Simulation summary

| crystal | space group | system | observed | theory | remark | bulk modulus K [GPa] |
|---|---|---|---|---|---|---|
| intermetallic Cr3W2 | C2/m, monoclinic | - | - | GGA-PBEsol | - | 291 |
| CsGaCl3 (cesium gallium chloride) | Fm-3m, cubic | - | - | r²SCAN | - | 23 |
| intermetallic V2RhCo | P4/mmm, tetragonal | - | - | PET-OMat-S (machine-learned potential) | - | 210 |
| intermetallic ScPtCo2 | P4/mmm, tetragonal | - | - | HSE | - | 135 |
| In3Se4 | R-3m | - | - | rVV10 | - | 40 |
| Yb3PbC (ytterbium lead carbide) | Pm-3m, cubic | - | - | SevenNet-0 (machine-learned potential) | doubtful: the cell is unstable against strain in DFT | 37 |
| intermetallic Ta2Re | I4/mmm, tetragonal | - | - | SevenNet-0 (machine-learned potential) | - | 224 |
| BiSbSe3 | P-1, triclinic | - | - | MACE-MPA-0 (machine-learned potential) | - | 17 |
| ScTiP2 (scandium titanium phosphide) | R-3m, rhombohedral | on the lattice of ScHfP2 | - | GGA-PBEsol | - | 91 |
| cubic TaNaO3 | - | - | - | HSE | - | 219 |
| BeCd5Se4Te2 | P3m1, trigonal | - | - | GGA-PBEsol | - | 49 |
| CdSbAs | P3m1, trigonal | - | - | r²SCAN | - | 48 |
| intermetallic TaMnNiRh | I-4m2, tetragonal | on the lattice of TaMnIrRh | - | PET-OMat-S (machine-learned potential) | doubtful: it relaxed to a cell whose proportions differ from the given one's by over 8% | 139 |
| intermetallic Pt5Al6 | Immm, orthorhombic | - | - | MACE-MPA-0 (machine-learned potential) | - | 166 |
| HfV3Ga2C2 (hafnium vanadium gallium carbide) | P3m1, trigonal | - | - | PET-OMAD-S (machine-learned potential) | - | 158 |
| Zn2SbV3O8 | R-3m, rhombohedral | - | - | r²SCAN | not the ground state | 161 |
| AgGaS2 (silver gallium sulfide) | P-4m2, tetragonal | on the lattice of AgGaSe2 | unstrained AgGaS2 (chalcopyrite, I-42d): bulk modulus 67 GPa | vdW-DF-cx | - | 29 |
| intermetallic YAg | Cmcm, orthorhombic | - | YAg (Pm-3m): bulk modulus 70.1 GPa (single crystal, from measured single-crystal elastic constants) | SevenNet-0 (machine-learned potential) | - | 65 |
| Ga5AlN6 (gallium aluminum nitride) | Pmm2, orthorhombic | - | - | r²SCAN | - | 199 |
| intermetallic Ir7Co | I4/mmm, tetragonal | - | - | r²SCAN | - | 348 |
| intermetallic ScLiAlSn | Pmmm, orthorhombic | on the lattice of ScAgAlSn | - | r²SCAN | - | 61 |
| YCoF6 | R-3 | - | - | PET-OMat-S (machine-learned potential) | - | 19 |
| Mg3ZnSTeSe2 | Amm2 | on the lattice of Cd3ZnSTeSe2 | - | GGA-PBEsol | - | 39 |
| CdAg2SiSe3Te | Cm, monoclinic | at 0.5 GPa | - | SevenNet-l3i5 (machine-learned potential) | - | 45 |